{"formula": "ilmenite NaSbO3", "sg": "R-3", "case": "-1.2% biaxial strain in the (0001) plane", "xc": "PBE", "ε_s": 7.8}
{"formula": "tetragonal ordered Ge0.125Si0.875", "sg": "I-42m, No. 121", "xc": "PET-MAD-S 1.6 (machine-learned potential)", "volume [A^3/atom]": 20.5}
{"formula": "rhombohedral PtCo3GeS2", "sg": "R-3m, No. 166", "case": "on the lattice of PtCo3SnS2", "xc": "PBEsol", "mean NN distance [Å]": 2.278, "average of the 8 shortest interatomic distances from the Ge site [Å]": 2.645}
{"formula": "WC-type TaC", "sg": "P-6m2, No. 187", "xc": "PET-OMAD-S (machine-learned potential)", "volume [A^3/atom]": 11.3, "observed": "TaC (Fm-3m): volume 11.04 Å³/atom (diffraction)"}
{"formula": "cubic tantalum phosphide TaP", "sg": "Fm-3m, No. 225", "xc": "optB88-vdW", "bulk modulus [GPa]": 181, "observed": "TaP (I41md): bulk modulus 225 GPa (synchrotron XRD in a diamond anvil cell)"}
{"formula": "Sc2AgGeN4", "sg": "P-6m2", "xc": "SCAN", "remark": "doubtful: it includes the strain energy of another functional's geometry", "formation energy per atom [eV/atom]": -0.68}
{"formula": "orthorhombic tin zirconium chromium oxide Sn5ZrCr4O15", "sg": "Cmm2, No. 35", "xc": "r2SCAN", "largest atomic spin magnetic moment [Bohr magnetons]": 2.760}
{"formula": "trigonal titanium sulfide TiS2", "sg": "P-3m1, No. 164", "xc": "PBE+D3(BJ)", "remark": "without LO-TO splitting", "ω_max(Γ) [cm-1]": 384}